Calculated properties

Task: estimate the GGA-PBEsol result for Al6 Co1 Rh1 Ru4 [P4mm, tetragonal] ((001) plane strained biaxially by +1.5%).
Answer: calculated bandgap energy 0.00 eV

Task: estimate the GW (G0W0 from PBE) result for Ga1 N3 Sc2 [P-3m1, trigonal] ((0001) plane strained biaxially by -1%).
Answer: calculated bandgap energy 1.77 eV

Task: estimate the rev-vdW-DF2 result for WMoTe4 [P-6m2] (-1% biaxial strain in the (0001) plane).
Answer: calculated bandgap energy 0.70 eV

In experiments on unstrained Ta2O5 (phase not stated), the band gap is 4.2 eV (300 K).
Q: What does mBJ give for Ta2O5 [Pmmn] (-2.25% biaxial strain in the (100) plane)?
A: The calculated bandgap energy is 3.57 eV.

Q: What does DFT-LDA give for a 2D sheet of Ga1 In5 Te6?
A: The calculated bandgap energy is 1.62 eV.

Q: What does HSE06@PBE give for Li1 Na1 Se2 [P63/mmc, hexagonal]?
A: The calculated bandgap energy is 1.22 eV.

Task: estimate the GGA-PBEsol result for In2 N5 Sc2 Y1 [Imm2, orthorhombic] (+1.6% (001) biaxial strain, out-of-plane dimension fixed).
Answer: calculated bandgap energy 1.26 eV

Q: What does GLLB-SC give for Ag1 Rb5 Te3 [P-62m, hexagonal] (4 GPa)?
A: The calculated bandgap energy is 2.96 eV.

Task: estimate the LDA (VWN) result for a 2D sheet of Cl1 Fe2 P1.
Answer: calculated bandgap energy 0.00 eV

Q: What does GGA-PBEsol give for PtNiGeSi [P21/m] (+1.5% uniaxial strain along [010])?
A: The calculated bandgap energy is 0.00 eV.

Q: What does TPSS give for C1 N3 Ti2 Zr2 [R-3m, rhombohedral]?
A: The calculated bandgap energy is 0.00 eV.

When unstrained Cs2LiYCl6 (Fm-3m) is measured, the band gap is 7.5 eV (estimate from optical spectroscopy).
Q: What does DFT-LDA give for elpasolite CLYC (-2.4% strain along [001], no Poisson relaxation)?
A: The calculated bandgap energy is 4.63 eV.

Experiment gives unstrained MgBr2 (P-3m1) a band gap of 8.2 eV.
Q: What does DFT-LDA give for MgBr2 (magnesium bromide) [R-3m, rhombohedral] (at the lattice parameters of MgCl2)?
A: The calculated bandgap energy is 4.49 eV.

Q: What does GGA-PBEsol give for PbCdTe2 [R-3m] (+0.5% biaxial strain in the (11-20) plane)?
A: The calculated bandgap energy is 0.00 eV.

Task: estimate the HSE06@PBE result for C1 Hg1 S1 Si1 [P3m1, trigonal] (remark: doubtful: the step to a band edge, which was taken from another method's bands, may not hold here).
Answer: calculated bandgap energy 1.05 eV

Task: estimate the r2SCAN meta-GGA result for Mg3SSe2 [I-4m2].
Answer: calculated bandgap energy 3.46 eV